Crystal  Space group  System  Functional  Remark  Result  measured
MgTiCu4  Cmmm  -  DFT-PBEsol  -  volume 13 Å³/atom  -
NbVPt8  Cmmm  in the NbVAu8 lattice  DFT-PBEsol  -  lowest optical phonon at the zone centre (negative if imaginary) 38.59 cm⁻¹  -
zinc-blende manganese mononitride  F-43m  -  PET-OMat-S (machine-learned potential)  -  energy of formation -0.4 eV/atom  -
Na4Cd2S2TeSe  Cm  -  DFT-PBEsol  doubtful  mean electronic relative permittivity 5.976; long-wavelength refractive index (mean over directions) 2.445  -
beryllium oxide  P4_2/mnm  uniaxial [100] strain of +3%  DFT-r2SCAN  -  volume 7 Å³/atom  unstrained BeO (P42/mnm): volume = 6.97 Å³/atom (diffraction)
HfPdAl2  P4/mmm  -  PBEsol+DMFT  -  largest lasting moment of a d shell in the paramagnet 0.023 μB; largest instantaneous moment of a d shell 0.798 μB; mass enhancement of the quasiparticles 1.009  -
Ta3In  P4/mmm  -  DFT-r2SCAN  -  energy of formation 0.0 eV/atom  -
yttrium oxysulphide  P6_3/mmc  -  PET-OMat-S+D3(BJ) (machine-learned potential)  -  volume 16 Å³/atom  -
TaWRu4Ag2  C2/m  -  DFT-PBEsol  -  energy of formation 0.2 eV/atom  -
K2NbAsO6  Fm-3m  -  DFT-PBEsol  doubtful  hole mass (harmonic mean over directions) 1.335 m_e  -
HgSiF6  R-3  -  DFT (LDA)  doubtful: it includes the strain energy of another functional's geometry  energy of formation -2.7 eV/atom  -
MnAlF5  Immm  -  DFT-PBEsol  without LO-TO splitting  top optical phonon 658 cm-1  -
MgIr3  Imm2  -1.5% biaxial strain in the (001) plane  DFT-PBEsol  -  density of states within about 0.2 eV of the Fermi level 0.456 states/eV per atom; mean Fermi velocity 5.663 10⁵ m/s; energy relative to the unstrained cell 10.74 meV/atom; mean in-plane stress, positive in tension -8.356 GPa  -
Cd4HgZnS6  P3m1  -  Stillinger-Weber (force field)  -  volume 24 Å³/atom  -
BaZrAsPO8  Cm  -0.8% biaxial strain in the (001) plane  PET-OMAD-S+D3(BJ) (machine-learned potential)  -  energy relative to the unstrained cell 0.700 meV/atom; mean in-plane stress, positive in tension -0.958 GPa  -
Cd2Mg3ZnS2Se4  P1  -  DFT-PBEsol  -  energy of formation -0.9 eV/atom  -
SnC7  P-43m  -  DFT-PBEsol  -  hole mass (harmonic mean over directions) 0.371 m_e; shear modulus (Hill average) 204.3 GPa; Young's modulus (Hill average) 494.1 GPa; highest zone-centre vibration of the computed cell 1166 cm⁻¹; energy of mixing from C and Sn in the Fd-3m structure 1306 meV/atom; Poisson's ratio (Hill average) 0.209  -
PtSi3C3Sn  Pm  -  DFT-PBEsol  -  density of states within about 0.2 eV of the Fermi level 0.213 states/eV per atom; shear modulus (Hill average) 48.50 GPa; Young's modulus (Hill average) 132.2 GPa; Poisson's ratio (Hill average) 0.362; longitudinal speed of sound in a polycrystal 5.817 km/s; transverse speed of sound in a polycrystal 2.701 km/s  -
KSeS7  Cm  -  DFT (LDA)  -  volume 25 Å³/atom  -
Sr2O5I  C2  -  DFT-HSE06  -  density of states within about 0.2 eV of the Fermi level 0.355 states/eV per atom  -
ZrTiTe6  Pm  -  rev-vdW-DF2  -  volume 29 Å³/atom  -
TaPt  Amm2  -  DFT-PBEsol  -  lowest optical phonon at the zone centre (negative if imaginary) 59.76 cm⁻¹  -
La4YSi2O12  Cm  -  DFT-PBEsol  -  transverse speed of sound in a polycrystal 3.197 km/s; elastic Debye temperature 446.4 K  -
Al2PAs  P3m1  -  DFT-HSE06  without LO-TO splitting  top optical phonon 470 cm-1  -